When AuCl3 in P2_1/c is calculated with vdW-DF3-opt2, the formation energy is -0.42 eV/atom. As measured, it has a formation enthalpy of -27 kcal/mol.
When spinel Ge3N4 is calculated with OFR2, the lattice constant a is 8.239 Å. When it is measured, a = 8.213 Å (powder, X-ray diffraction).